oxyvanite (O5V3) was studied in DFT (r2SCAN), where its V/N equals 10.1 A^3/atom. Experimentally, O5V3 (C2/c) has a volume of 10.17 Å³/atom (diffraction).
Within r2SCAN+rVV10, MgSTeZn [R3m, rhombohedral] is found to have a V/N of 25.5 A^3/atom.
antiperovskite Fe3NRh was studied in DFT (r2SCAN), where its V/N equals 11.3 A^3/atom.
Within r2SCAN+rVV10, Mn3O8Pb2 [R-3m, rhombohedral] is found to have a V/N of 13.3 A^3/atom.
Within vdW-DF-cx, Sn5Te6 [R-3m] is found to have a V/N of 31.3 A^3/atom.
Within r2SCAN+rVV10, AgGaMgSe3 [C222_1, orthorhombic] is found to have a V/N of 24.9 A^3/atom.
VCoSi [Pnma] was studied in DFT (r2SCAN), where its V/N equals 11.9 A^3/atom. Experimentally, it has a volume of 12.23 Å³/atom (293 K, diffraction).
Within DFT (r2SCAN), Ba2Pt3 [R-3m, rhombohedral] is found to have a V/N of 25.5 A^3/atom.
ordered Zr0.75Ti0.25N [R-3m, rhombohedral] was studied in r2SCAN+rVV10, where its V/N equals 11.4 A^3/atom.
MnIr2 [Cmcm] was studied in DFT (r2SCAN), where its V/N equals 13.8 A^3/atom.
Within r2SCAN+rVV10, In5Sb3SnTe [C222_1, orthorhombic] is found to have a V/N of 35.2 A^3/atom.
AgZnGaTe3 [P-4] was studied in r2SCAN+rVV10, where its V/N equals 29.4 A^3/atom.